Calculated properties

At the GLLB-SC level, ordered CuI₀.₂₅Cl₀.₇₅ (P4̄3m, no. 215) (-1% biaxial strain parallel to (111)) shows a calculated bandgap of 2.31 eV. At the DFT (PBEsol) level, RbB₃C₅ (Amm2, no. 38) (constrained to the CsB₃C₅ lattice) shows a calculated bandgap of 0.00 eV. At the DFT (PBEsol) level, alpha-Ti (P63/mmc) shows a density of states N(E) averaged over approximately EF ± 0.2 eV of 1.058 states/eV per atom, a Drude ħω_p (rms average over x, y and z) of 3.940 eV, an ωp (basal plane) of 3.910 eV, an ωp ∥ c of 3.998 eV, a mean ρ0 × λ over crystal directions of 11.37 10⁻¹⁶ Ω m² and a resistivity–mean free path product in the basal plane of 12.35 10⁻¹⁶ Ω m². In the lab, it shows a plasma energy of 2.52 eV (Drude fit by eye to infrared optical constants). At the PET-OMat-S (machine-learned potential) level, CdSn₂SeTe₂ (P3m1, no. 156) shows an E_f of -0.34 eV per atom. According to DFT-LDA, LiCaTiH6 (F-43m) has a magnetic moment per atom of 0.11 Bohr magnetons per atom. According to SevenNet-0 (machine-learned potential), L12 TiCo3 (Pm-3m) (remark: without LO-TO splitting) has a highest optical phonon frequency at Γ of 246 cm^-1. According to DFT (PBEsol), NaSi (C2/c) (+0.8% biaxial strain in the (001) plane) has an orientationally averaged effective hole mass (harmonic average) of 0.649 m0, an E(ε) − E(0) of -0.038 meV per atom and an average in-plane stress (tensile positive) of 0.179 GPa. At the r2SCAN+D3(BJ)-ATM level, ordered MoS₀.₅Se₁.₅ (P3̄m1, no. 164) (P3̄m1-ordered, unlike-pair fraction 5%) shows a relative energy vs. P3m1 ordering of 1.104 meV per atom. According to rSCAN, yttrium monoaluminate (Cm, no. 8) has a CBM effective mass of 0.79 m0. According to DFT (PBEsol), InGa3Se4 (P3m1) (remark: doubtful: it includes the strain energy of another functional's geometry) has an E_f of -0.52 eV per atom. According to hybrid DFT (HSE06), a sheet of GeCrTe₃ (ε_biax = +2.4% in plane) has a calculated bandgap of 1.19 eV. According to DFT (r2SCAN), VNb₅Cr₃O₂₁ (Cm, no. 8) has a largest local spin magnetic moment μ_spin of 2.610 μ_B. At the GW (G0W0@PBE) level, Ba2ZrSnO6 (Fm-3m) shows a calculated bandgap of 5.38 eV. As measured, BaZr0.5Sn0.5O3 (alloy, Pm-3m) has a band gap of 4.2 eV (UV-vis diffuse reflectance at room temperature). At the PBE0@PBE level, t-zirconium oxide shows a calculated Eg^dir of 6.859 eV. Experiment gives ZrO2 (tetragonal, P42/nmc) a smallest direct gap of 5.87 eV (film, nanostructure, 5 nm layers in Al2O3 nanolaminate, Al2O3 absorption subtracted, optical transmission and reflection). According to r2SCAN+D3(BJ), TiMoHf (Pnma, no. 62) (at 10 gigapascals) has a density of states N(E) averaged over approximately EF ± 0.4 eV of 0.861 states/eV per atom. At the HSE06@PBE level, MoSeTe (P6₃mc, no. 186) (+1.5% biaxial strain parallel to (0001)) shows a calculated Eg^dir of 1.630 eV. At the DFT (r2SCAN) level, cadmium metastannate (R32, no. 155) shows a CBM effective mass of 0.19 m0. At the HSE06@PBE level, ordered Sn₀.₅Si₀.₅O₂ (P2₁, no. 4) (at 6 gigapascals) shows a calculated Eg^dir of 4.336 eV. At the PET-OMat-S (machine-learned potential) level, GaB4P5 (Cm) shows a volume per atom of 13.2 Å^3/atom. At the DFT (PBEsol) level, GePbCSn (Pmm2, no. 25) (at 4.5 gigapascals) shows a unit-cell edge length a of 4.071 Å, a lattice parameter b of 3.677 Å, a unit-cell edge length c of 5.821 Å, a density of 7.825 g/cm3, a nearest-neighbor distance averaged over all atoms of 2.322 Å and a Pb-site bond length averaged over the 2 nearest neighbours of 2.343 Å. At the DFT (PBE) level, ordered InSe₀.₅S₀.₅ (Pmn2₁, no. 31) shows a CBM effective mass of 0.32 m0. At the DFT (PBEsol) level, ordered Cd₀.₂₅Zn₀.₇₅Se₀.₂₅Te₀.₇₅ (P3m1, no. 156) (at 1.5 gigapascals) (remark: without LO-TO splitting) shows a highest optical phonon frequency at Γ of 206 cm^-1. At the PET-OMat-S (machine-learned potential) level, cubic perovskite cesium strontium trifluoride shows a volume per atom of 22.5 Å^3/atom. At the PET-OMat-S (machine-learned potential) level, Ga₆PNAs₄ (Pmm2, no. 25) shows a volume per atom of 20.9 Å^3/atom.